DFT results

formula; symmetry; method; remark; result; expt.
CuZnO2; R3m, no. 160; GGA-PBEsol; -; "D_calc 5.830 g/cm^3; mean nearest-neighbour (NN) spacing 1.946 Å; unit-cell edge length a 3.196 Å; c-axis length 31.10 Å; average distance from the Cu site to its 4 nearest neighbors 1.943 Å"; -
AuBiSn2O6; Pmm2, no. 25; GGA-PBE; -; "D_calc 8.490 g/cm^3; mean nearest-neighbour (NN) spacing 2.098 Å; unit-cell edge length a 4.101 Å; b 8.717 Å; c-axis length 4.045 Å; average distance from the Bi site to its 4 nearest neighbors 2.348 Å"; -
NaSbTe2; R-3m; GGA-PBEsol; -; "D_calc 5.375 g/cm^3; mean nearest-neighbour (NN) spacing 3.100 Å; unit-cell edge length a 4.358 Å; c-axis length 22.54 Å; smallest separation between any sodium atom and another atom 3.225 Å"; "NaSbTe2 (cubic, Fm-3m): density 5.24 g/cm³ (calculated from lattice parameters; quenched, metastable)"
Hf3Nb3CN5; P2/m, no. 10; GGA-PBEsol; -; "D_calc 11.20 g/cm^3; mean nearest-neighbour (NN) spacing 2.198 Å; unit-cell edge length a 5.479 Å; b 3.148 Å; c-axis length 7.704 Å; lattice angle β of the conventional cell 90.76 deg"; -
Cd5ZnS5Se; P3m1, no. 156; GGA-PBEsol; -; "D_calc 4.914 g/cm^3; mean nearest-neighbour (NN) spacing 2.485 Å; unit-cell edge length a 4.092 Å; c-axis length 20.20 Å; average distance from the Zn site to its 4 nearest neighbors 2.414 Å"; -
Hf2CoRu3Si4; C222; GGA-PBE; -; "D_calc 9.184 g/cm^3; mean nearest-neighbour (NN) spacing 2.449 Å; unit-cell edge length a 5.647 Å; b 9.428 Å; c-axis length 5.648 Å; average distance from the Ru site to its 4 nearest neighbors 2.339 Å"; -
RhGe; P63/mmc; GGA-PBE; -; "D_calc 8.985 g/cm^3; mean nearest-neighbour (NN) spacing 2.534 Å; unit-cell edge length a 3.663 Å; c-axis length 5.584 Å; smallest separation between any rhodium atom and another atom 2.534 Å"; RhGe (orthorhombic, Pnma): density 9.7 g/cm³
B2 NbRu; -; GGA-PBE; -; "D_calc 10.12 g/cm^3; mean nearest-neighbour (NN) spacing 2.744 Å; unit-cell edge length a 3.169 Å; average distance from the Nb site to its 8 nearest neighbors 2.744 Å"; a = 3.184 Å (diffraction)
Mg5Se4Te; I-4m2; GGA-PBEsol; -; "D_calc 3.414 g/cm^3; mean nearest-neighbour (NN) spacing 2.598 Å; unit-cell edge length a 4.279 Å; c-axis length 30.02 Å; average distance from the Mg site to its 4 nearest neighbors 2.615 Å"; -
BeZnSe2; I-42d; GGA-PBE; -; "D_calc 4.761 g/cm^3; mean nearest-neighbour (NN) spacing 2.312 Å; unit-cell edge length a 5.481 Å; c-axis length 10.79 Å; average distance from the Se site to its 2 nearest neighbors 2.258 Å"; -
LaSc2Ga3N6; P3m1, no. 156; GGA-PBEsol; -; "D_calc 6.421 g/cm^3; mean nearest-neighbour (NN) spacing 2.209 Å; unit-cell edge length a 3.180 Å; c-axis length 15.42 Å; average distance from the La site to its 6 nearest neighbors 2.475 Å"; -
FeAg3; Pm-3m, no. 221; GGA-PBE; not the ground state; "D_calc 9.383 g/cm^3; mean nearest-neighbour (NN) spacing 2.874 Å; unit-cell edge length a 4.065 Å; average distance from the Fe site to its 12 nearest neighbors 2.874 Å"; -
MnGaSe2I; P2/m, no. 10; GGA-PBEsol; not the ground state; "D_calc 5.327 g/cm^3; mean nearest-neighbour (NN) spacing 2.569 Å; unit-cell edge length a 4.434 Å; b 3.718 Å; c-axis length 7.889 Å; lattice angle β of the conventional cell 101.0 deg"; -
SnS; P63mc; rev-vdW-DF2; -; "D_calc 4.767 g/cm^3; mean nearest-neighbour (NN) spacing 2.705 Å; unit-cell edge length a 3.908 Å; c-axis length 7.943 Å"; SnS (herzenbergite, Pnma): density 5.22 g/cm³
In2PAs; R3m; GGA-PBE; -; "D_calc 4.976 g/cm^3; mean nearest-neighbour (NN) spacing 2.613 Å; unit-cell edge length a 4.293 Å; c-axis length 42.08 Å; average distance from the In site to its 4 nearest neighbors 2.630 Å"; -
rocksalt yttrium monoarsenide; -; GGA-PBE; -; "D_calc 5.502 g/cm^3; mean nearest-neighbour (NN) spacing 2.913 Å; unit-cell edge length a 5.826 Å; average distance from the Y site to its 6 nearest neighbors 2.913 Å"; density 5.59 g/cm³ (298 K), a = 5.796 Å (NaCl structure)
Ca2TiSnO6; I4/m, no. 87; DFT-LDA; -; "D_calc 4.955 g/cm^3; mean nearest-neighbour (NN) spacing 2.032 Å; unit-cell edge length a 5.401 Å; c-axis length 7.875 Å; average distance from the Ca site to its 12 nearest neighbors 2.747 Å"; -
Sr2PtO2S2; I4/mmm, no. 139; GGA-PBEsol; -; "D_calc 6.302 g/cm^3; mean nearest-neighbour (NN) spacing 2.340 Å; unit-cell edge length a 4.143 Å; c-axis length 14.32 Å; average distance from the Pt site to its 4 nearest neighbors 2.071 Å"; -
titanium(IV) oxide; R-3m, no. 166; r2SCAN meta-GGA; -; "D_calc 1.815 g/cm^3; mean nearest-neighbour (NN) spacing 1.810 Å; unit-cell edge length a 5.911 Å; c-axis length 14.48 Å; average distance from the Ti site to its 4 nearest neighbors 1.810 Å"; TiO2 (phase not stated): density 4.1 g/cm³
MnAu3B2C2; P-6m2; DFT-LDA; -; "D_calc 12.46 g/cm^3; mean nearest-neighbour (NN) spacing 2.012 Å; unit-cell edge length a 3.054 Å; c-axis length 11.40 Å; average distance from the Au site to its 6 nearest neighbors 2.424 Å"; -
AlB5P6; Amm2, no. 38; PBE+D3(BJ); -; "D_calc 2.266 g/cm^3; mean nearest-neighbour (NN) spacing 1.882 Å; unit-cell edge length a 6.821 Å; b 3.279 Å; c-axis length 17.49 Å; d_avg (P site to first-shell neighbours) 1.879 Å"; -
ordered Mg0.75Hg0.25Se0.25S0.25Te0.5; P3m1, no. 156; GGA-PBEsol; -; "D_calc 4.580 g/cm^3; mean nearest-neighbour (NN) spacing 2.600 Å; unit-cell edge length a 4.365 Å; c-axis length 14.06 Å; average distance from the Mg site to its 4 nearest neighbors 2.648 Å"; -
Sb2BP2As; Cm, no. 8; PBE+D3(BJ); -; "D_calc 4.968 g/cm^3; mean nearest-neighbour (NN) spacing 2.237 Å; unit-cell edge length a 17.57 Å; b 3.334 Å; c-axis length 8.935 Å; lattice angle β of the conventional cell 91.92 deg"; -
Te2MoO9; Cmmm, no. 65; GGA-PBEsol; -; "D_calc 4.691 g/cm^3; mean nearest-neighbour (NN) spacing 1.900 Å; unit-cell edge length a 7.257 Å; b 12.73 Å; c-axis length 3.795 Å; average distance from the Te site to its 6 nearest neighbors 1.913 Å"; -